First-principles data

With r²SCAN+SOC, we obtain for In2TeS2 (space group Imm2) (remark: doubtful: it includes the strain energy of another functional's geometry) a formation energy per atom of -0.62 eV atom⁻¹.

Calculations on SiGe3 (space group P-4m2) with DFT (r2SCAN) yield a B_0 of 78 GPa.

With DFT-LDA, we obtain for a fcc Co(110) slab (3.7 Å film) a theoretical electronic band gap of 0.00 eV. In experiments on bulk Co (A1, Fm-3m), the band gap is 0 eV (metallic, no gap).

With DFT (PBEsol), we obtain for a ZrGeO4(100) slab (space group Cmmm) (13.1 Å film) a surface energy σ of 0.89 J/m².

With HSE06@PBE, we obtain for Zn2SnGeN4 (space group Pc) a theoretical electronic band gap of 1.88 eV.

Calculations on YP2 (space group Pnma) with DFT (PBEsol) yield a calculated density of 4.567 g/cm3, a nearest-neighbor distance averaged over all atoms of 2.598 Å, a length of lattice vector a of 6.418 Å, a length of lattice vector b of 3.565 Å, a c-axis lattice parameter of 9.589 Å and an average distance from Y to its 9 nearest neighbors of 2.867 Å.

With DFT (PBEsol), we obtain for a neutral native rhenium interstitial in ReSTe (space group I-4m2) (24-atom cell, from the pure elements) an E_f of 4.30 eV.

Calculations on a Fe2Co3Ga(110) slab (space group P4/mmm) (4.0 Å film) with DFT (PBEsol) yield a nearest-neighbor distance averaged over all atoms of 2.346 Å, a film thickness t from the outermost nuclear positions of 2.669 Å and a shortest interatomic contact of 2.313 Å.

Calculations on CsRbZn2Br6 (space group P-6m2) with DFT (PBE) yield a formation energy per atom of -1.32 eV atom⁻¹.

Calculations on a sheet of Mo2Te3S (space group Cm) (1 layer) with r²SCAN+rVV10 yield a cleavage energy of 0.35 J/m².

Calculations on a neutral O vacancy (next to 3 Mg and 3 Zn) in Mg5Zn2O7 (space group C2/m) (56-atom cell, from the pure elements) with vdW-DF-cx (remark: doubtful: it includes the strain energy of another functional's geometry) yield an E_f of 5.72 eV.

With revPBE+D3(BJ), we obtain for Bi2Sb2STe5 (space group Cm) a theoretical largest E_g near the Fermi energy of 0.310 eV and a theoretical energy separation between the highest filled and lowest empty states of 0.310 eV.

With DFT-LDA, we obtain for a neutral arsenic-on-sodium antisite defect in NaZnAs (space group P4/nmm) (24-atom cell, from the pure elements) (remark: doubtful: it includes the strain energy of another functional's geometry) an E_f of 2.23 eV.

Calculations on a Cd2HgSeTe2(11-20) slab (space group P3m1) (6.8 Å film) with HSEsol yield an ionization potential (IP) of 5.76 eV.

Calculations on an In2GaAlAs3P(010) slab (space group Cm) (10.3 Å film) with DFT (PBE) (remark: doubtful: it includes the strain energy of another functional's geometry) yield a surface energy σ of 0.59 J/m².

With DFT (PBE), we obtain for L21 Co2FeSi a length of lattice vector a of 5.619 Å, a calculated density of 7.556 g/cm3, a nearest-neighbor distance averaged over all atoms of 2.433 Å and a shortest interatomic contact of 2.433 Å. In experiments on Co2FeSi (Fm-3m), a = 5.636 Å.

With r²SCAN+D3(BJ), we obtain for NbMo3Se8 (space group Pmm2) a formation energy per atom of -0.80 eV atom⁻¹.

Calculations on the (11-20) surface of Ga2Al2As3Sb (space group R3m) (8.3 Å film) with DFT (PBE) yield an ionization potential (IP) of 5.00 eV.

Calculations on Ru2NiAl3 (space group Cmmm) with rSCAN yield a density of states N(E) averaged over approximately E_F ± 0.4 eV of 0.271 states/eV per atom.

With DFT (PBEsol), we obtain for a PtAg3(111) slab (space group Pm-3m) (9.3 Å film) a nearest-neighbor distance averaged over all atoms of 2.797 Å, a film thickness t from the outermost nuclear positions of 6.997 Å and a shortest interatomic contact of 2.769 Å.

With DFT (PBE), we obtain for a fcc Fe(001) slab (7.0 Å film) (remark: not the ground state) a magnetic moment per atom of 2.55 μ_B/atom.

With vdW-DF-cx, we obtain for a neutral vacant scandium site in Sc3AlN4 (space group Pm-3m) (32-atom cell) (remark: doubtful: the moment doesn't fit the electron count, so bands are partly filled on this k-mesh) a total spin moment m_s of the cell of 0.829 μ_B and a maximum local spin moment of 0.117 μ_B.

Calculations on a silver-on-magnesium substitution in PbMgSe2 (space group R-3m) (1 in 7) with DFT (PBEsol) (remark: doubtful) yield a substitution energy E_sub of 2.60 eV.

Calculations on HfZr4N5 (space group R-3m) with DFT (PBE) yield a length of lattice vector a of 3.242 Å and a c-axis lattice parameter of 39.72 Å.

Calculations on a sheet of In2TeSe (space group P3m1) (1 layer) with HSE06@PBE (remark: doubtful) yield an ionization potential (IP) of 6.01 eV.

With PET-OMAD-S (machine-learned potential), we obtain for a TiNbC(11-20) slab (space group P3m1) (4.6 Å film) a surface energy σ of 2.91 J/m².

With PET-OMat-S (machine-learned potential), we obtain for Zn2PI (space group P3m1) an elastic stiffness c11 of 80.74 GPa, an elastic stiffness c12 of 29.51 GPa, an elastic stiffness c13 of 0.13 GPa, an elastic stiffness c33 of 5.54 GPa and an elastic stiffness c44 of -0.13 GPa.

Calculations on α-ThSi2-type LaSi2 with revPBE yield a density of states N(E) averaged over approximately E_F ± 0.4 eV of 0.488 states/eV per atom.

With DFT (PBE), we obtain for a ScInN2(10-10) slab (space group R-3m) (3.8 Å film) a theoretical E_g^dir of 0.445 eV.

With PBE+D3(BJ), we obtain for a sheet of LiInBr2I2 (space group P2/m) (2 layers) a theoretical E_g^dir of 1.633 eV.

With DFT (PBE), we obtain for the (001) surface of Mo2CoS4 (space group C2/m) (5.4 Å film) a work function Φ of 5.07 eV.

Calculations on the (11-20) surface of Ta2Nb2C3 (space group R3m) (7.8 Å film) with DFT (PBE) (remark: doubtful: it includes the strain energy of another functional's geometry) yield a surface energy σ of 3.32 J/m².